## Ag3 S4 Sb1 [Pmn2$_{1}$, no. 31]
HSE06 results
theoretical direct gap E$_{g}$^dir: 1.18 eV

## Dy2 Mg1 O6 Ti1 [P2$_{1}$/c, no. 14]
HSE06 results
remark: 4f levels left out
theoretical direct gap E$_{g}$^dir: 5.15 eV

## As1 Se1 Sn1 [Pnna, no. 52]
HSE06+D3 results
theoretical direct gap E$_{g}$^dir: 1.87 eV
volumetric mass density: 5.57 g/cm³
E$_{compound}$ − E$_{competing}$ phases: 122 meV atom⁻¹

## Ag1 B1 Hg2 S4 [I$\bar{4}$, no. 82]
HSE06 results
theoretical direct gap E$_{g}$^dir: 1.27 eV
theoretical band-gap energy (incl. SOC): 1.27 eV

## Mn1 S7 Y4 [Cm, no. 8]
HSE06 results
theoretical direct gap E$_{g}$^dir: 2.03 eV

## Li$_{2}$CaGeO$_{4}$ (lithium calcium germanate) [I$\bar{4}$2m, no. 121]
HSE06 results
theoretical direct gap E$_{g}$^dir: 6.23 eV

## Ag1 In1 Se3 Zn1 [Cm, no. 8]
r2SCAN+rVV10 results
theoretical direct gap E$_{g}$^dir: 0.37 eV

## ordered Ba$_{0.8}$Sr$_{0.2}$O [I4/m, no. 87]
HSE06 results
theoretical direct gap E$_{g}$^dir: 3.44 eV

## Zn2Si2AsP3 [C2]
HSE06 results
theoretical direct gap E$_{g}$^dir: 1.90 eV

## Ag2 Ge1 Mg1 S4 [Pc, no. 7]
HSE06 results
theoretical direct gap E$_{g}$^dir: 2.60 eV
volumetric mass density: 4.04 g/cm³
E$_{compound}$ − E$_{competing}$ phases: -18 meV atom⁻¹

## Bi1 Si1 Te3 [P$\bar{3}$1m, no. 162]
HSE06 results
theoretical direct gap E$_{g}$^dir: 1.26 eV
experiment: Bi1 Si1 Te3 (R-3): band gap = 0.25 eV (infrared absorption edge)

## MgZrO3 [R3c]
PBE0 results
theoretical direct gap E$_{g}$^dir: 7.29 eV
volumetric mass density: 4.74 g/cm³
E$_{compound}$ − E$_{competing}$ phases: 43 meV atom⁻¹